Computed values

With DFT (PBE), we obtain for a substitutional Zn impurity at the Hg site in magnesium mercury sulfide MgHgS2 in No. 115 (1 of 8 replaced) a unit-cell parameter a of 4.129 angstrom, a c of 5.729 angstrom, an average distance from the dopant site to its 4 nearest neighbors of 2.382 angstrom and a relative variation of the volume per atom of -1.795 %.
With DFT (PBEsol), we obtain for β-copper(I) gallium oxide a unit-cell parameter a of 5.338 angstrom, a b lattice parameter of 6.444 angstrom, a c of 5.424 angstrom, a D_calc of 5.884 g/cm³, a mean NN distance of 1.877 angstrom and a shortest interatomic distance of 1.855 angstrom. In experiments on it, a = 5.46, b = 6.61, c = 5.274 Å (293 K, synchrotron powder X-ray diffraction, on the paper's own axes). In experiments on CuGaO2 (R-3m), the density is 6.034 g/cm³ (X-ray).
Calculations on a substitutional Zn impurity at the Pd site in hafnium palladium silicide HfPdSi in No. 62 (1 of 8 replaced) with DFT (PBEsol) yield a unit-cell parameter a of 6.515 angstrom, a b lattice parameter of 3.870 angstrom, a c of 7.529 angstrom, an average distance from the dopant site to its 12 nearest neighbors of 2.810 angstrom and a relative variation of the volume per atom of -0.003 %.
With DFT (PBEsol), we obtain for a substitutional In impurity at the Sc site in Sc2AgGeN4 in No. 187 (1 of 8 replaced) a unit-cell parameter a of 3.595 angstrom, a c of 9.200 angstrom, an average distance from the dopant site to its 5 nearest neighbors of 2.226 angstrom and a relative variation of the volume per atom of 0.867 %.
With DFT (PBEsol), we obtain for Ga2AlNAs2 in No. 44 a unit-cell parameter a of 3.710 angstrom, a b lattice parameter of 3.781 angstrom, a c of 15.40 angstrom, a D_calc of 5.077 g/cm³, a mean NN distance of 2.215 angstrom and a shortest interatomic distance of 2.012 angstrom.
Calculations on the magnesium scandium aluminum oxide MgScAlO4 in No. 160 (biaxially strained by +0.5% in the ordered crystal's own (0001) plane) with DFT (PBE) yield a unit-cell parameter a of 3.285 angstrom and a c of 24.96 angstrom.
Calculations on Co2PtTiAl4 in Amm2 with DFT (PBE) yield a unit-cell parameter a of 3.942 angstrom, a b lattice parameter of 6.790 angstrom, a c of 8.155 angstrom, a D_calc of 7.131 g/cm³, a mean NN distance of 2.528 angstrom and a mean nearest-neighbour (NN) distance of titanium for a coordination number of 14 of 2.815 angstrom.
Calculations on W2SnS6 in P3m1 with PBE+D3(BJ) yield a unit-cell parameter a of 3.293 angstrom and a c of 18.00 angstrom.
Calculations on the tantalum niobium oxide Ta3NbO10 in No. 38 with DFT (PBEsol) yield a unit-cell parameter a of 7.143 angstrom, a b lattice parameter of 7.135 angstrom and a c of 9.468 angstrom.
With DFT (PBE), we obtain for nordenskiöldine (CaB2SnO6) a unit-cell parameter a of 4.919 angstrom and a c of 16.35 angstrom. In the lab, it shows a = 4.862, c = 15.95 Å (nordenskiöldine, dolomite type, X-ray powder diffraction).
With r2SCAN meta-GGA, we obtain for ThPTe in P4/nmm a unit-cell parameter a of 4.277 angstrom, a c of 8.741 angstrom, a D_calc of 8.114 g/cm³, a mean NN distance of 3.046 angstrom and a mean nearest-neighbour (NN) distance of phosphorus for a coordination number of 8 of 2.979 angstrom.
Calculations on the barium lead sulfide BaPbS2 in No. 166 with DFT (PBEsol) yield a unit-cell parameter a of 4.352 angstrom and a c of 21.15 angstrom.